{"formula": "β-diplatinum silicide", "case": "+3% uniaxial deformation along [1-100]", "xc": "LDA (VWN)", "computed VBM–CBM gap [eV]": 0.00}
{"formula": "Ti3NiSi4", "sg": "Pmc21", "case": "-1% biaxial strain in the (001) plane", "xc": "PBE", "computed VBM–CBM gap [eV]": 0.00}
{"formula": "NaBiS2", "sg": "R-3m", "case": "-1.5% biaxial strain in the (0001) plane, other dimensions held", "experiment": "NaBiS2 (alloy, Fm-3m): band gap 1.4 eV (nanostructure, optical absorption)", "xc": "HSE06@PBE", "computed VBM–CBM gap [eV]": 2.15}
{"formula": "tetragonal ordered ZnS0.5Se0.5", "sg": "P-4m2", "case": "-1.5% isotropic strain within the (100) plane", "xc": "RPBE", "computed VBM–CBM gap [eV]": 1.81}
{"formula": "hexagonal Mo1 Se1 Te1", "sg": "P-6m2", "case": "-1.5% isotropic strain within the (0001) plane", "xc": "LDA", "computed VBM–CBM gap [eV]": 0.36}
{"formula": "PtS2 (platinum(IV) sulfide)", "case": "2D sheet", "xc": "GFN1-xTB (tight binding)", "computed VBM–CBM gap [eV]": 1.50}
{"formula": "tetragonal Ba1 O6 Sn1 Sr1 Ti1", "sg": "P4/nmm", "xc": "r²SCAN0", "remark": "doubtful: the cells may differ in a second way, such as a distortion that only some of them made, so their differences needn't come from the stated change", "computed VBM–CBM gap [eV]": 5.35}
{"formula": "orthorhombic Mn1 Ni6 V1", "sg": "Pmm2", "case": "strained +4.5% in shear between [010] and [100]", "xc": "PW91", "computed VBM–CBM gap [eV]": 0.00}
{"formula": "cubic Cs1 F3 Tl1", "sg": "Fm-3m", "xc": "GLLB-SC", "computed VBM–CBM gap [eV]": 2.86}
{"formula": "Si5GeN8", "sg": "Pm", "xc": "PW91", "computed VBM–CBM gap [eV]": 4.14}
{"formula": "rhombohedral Cd1 S2 Sn1", "sg": "R-3m", "xc": "PBE", "computed VBM–CBM gap [eV]": 0.23}
{"formula": "Pt3GeO4", "sg": "Cm", "xc": "HSE06@PBE", "remark": "doubtful: the step to a band edge, which was taken from another method's bands, may not hold here", "computed VBM–CBM gap [eV]": 0.57}
{"formula": "rhombohedral Al3 O6 Sc1", "sg": "R3", "case": "-0.5% isotropic strain within the (0001) plane", "xc": "rSCAN", "computed VBM–CBM gap [eV]": 5.82}
{"formula": "Ta2O5", "sg": "Cmmm", "case": "started as Cmmm", "experiment": "Ta2O5 (phase not stated): band gap 4.2 eV (300 K)", "xc": "PBEsol0", "computed VBM–CBM gap [eV]": 4.30}
{"formula": "cubic Cd1 O3 V1", "sg": "Pm-3m", "case": "external pressure of 12 GPa", "xc": "PBE+U", "computed VBM–CBM gap [eV]": 0.00}
{"formula": "hexagonal WS2 (tungsten disulphide)", "sg": "P63/mmc", "case": "+3.6% biaxial strain parallel to (0001), zero out-of-plane strain", "experiment": "unstrained WS2 (2H, P63/mmc): band gap 1.4 eV (bulk, indirect)", "xc": "GFN1-xTB (tight binding)", "computed VBM–CBM gap [eV]": 1.10}